Calculated properties

r²SCAN predicts that Cs2Hg3Pb2S8 in No. 2 has an effective mass of electrons of 0.55 m₀.

r²SCAN gives In5Ga3N8 in No. 8 an ω_max(Γ) of the simulation cell of 658.8 cm^-1.

PBEsol predicts that CuGaSTe in No. 24 (remark: doubtful: the gap is so narrow that the bands may be inverted) has an effective mass of electrons of 0.06 m₀.

PET-OMat-S (machine-learned potential) gives Ru2AlGa in No. 123 a volume per atom of 13.7 Å³/atom.

LDA predicts that rock-salt GaN in Fm-3m has a volume per atom of 9.3 Å³/atom. In experiments on GaN (P63mc), the volume is 11.52 Å³/atom (diffraction).

PET-MAD-S 1.6 (machine-learned potential) predicts that Sr2BN2H in No. 166 has an elastic modulus C44 of 10.50 GPa, a Poisson's ratio (Voigt–Reuss–Hill average) of 0.332, a polycrystalline longitudinal sound velocity of 4.213 km/s, a S-wave velocity of the polycrystalline material of 2.112 km/s and an elastic Debye temperature θ_D of 266.7 K.

PBEsol predicts that Ta3C2Si in No. 194 has a formation energy per atom of -0.62 eV atom⁻¹.

r²SCAN predicts that GeSi2 in Imma (-0.5% uniaxial strain along [010]) has a lowest optical phonon frequency at Γ (imaginary shown as negative) of 109.7 cm^-1, a mean κ_lat (T = 300 K) of 59.41 W/m·K and a mean κ_lat of the monoisotopic crystal at T = 300 K of 67.11 W/m·K.

PBEsol gives Ca2Zn2SiAs in No. 187 a formation energy per atom of -0.56 eV atom⁻¹.

PBEsol predicts that RbNaLi2Te2 in No. 99 has a static dielectric constant ε_0 of 9.5.

rev-vdW-DF2 gives CuPt2Zn in No. 119 a formation energy per atom of -0.25 eV atom⁻¹.

r²SCAN+rVV10 predicts that HfTi2N2 in Immm has a volume per atom of 12.2 Å³/atom.

DD-r²SCANH gives Y2S2Se in No. 71 (sheared by +6.75% between the [010] and [100] axes) a calculated smallest valence-to-conduction band gap at the same k-point of 3.470 eV.

PBEsol gives CaGa2SiN4 in No. 121 an elastic modulus C13 of 140.8 GPa, an elastic modulus C33 of 133.3 GPa, an elastic modulus C44 of 124.0 GPa, a Poisson's ratio (Voigt–Reuss–Hill average) of 0.302, a polycrystalline longitudinal sound velocity of 7.216 km/s and a S-wave velocity of the polycrystalline material of 3.844 km/s.

MACE-MPA-0 (machine-learned potential) gives Cs2RbZn3H9 in No. 166 an elastic modulus C11 of 57.01 GPa, an elastic modulus C12 of 22.41 GPa, an elastic modulus C13 of 14.87 GPa, an elastic modulus C33 of 77.47 GPa and an elastic modulus C44 of -10.67 GPa.

HSEsol gives Mg2Cd2Hg2Te3S3 in No. 5 a calculated E_gap of 1.50 eV.

r²SCAN gives BaCaIn2Al2Te8 in P422 (-1% biaxial strain in the (001) plane) a strain perpendicular to the (001) plane of 0.402 %.

SevenNet-0+D3(BJ) (machine-learned potential) gives MgLu2GeO6 in No. 146 a bulk elastic modulus of 133 GPa.

LDA gives anti-Ruddlesden–Popper Ca4As2O in I4/mmm a volume per atom of 21.3 Å³/atom.

SevenNet-l3i5 (machine-learned potential) gives Zr6SnSi in No. 200 a S-wave velocity of the polycrystalline material of 2.496 km/s and an elastic Debye temperature θ_D of 303.2 K.

rVV10+SOC gives MgTlAsCl6 in No. 149 an elastic Debye temperature θ_D of 168.8 K.

HISS gives CaSc2Au3 in No. 123 a calculated E_gap of 0.00 eV.

HSE06+D3(BJ) gives Sn2TiS2Se4 in No. 156 a formation energy per atom of -0.76 eV atom⁻¹.

rVV10 gives CuSe in No. 59 a lowest optical phonon frequency at Γ (imaginary shown as negative) of 42.64 cm^-1.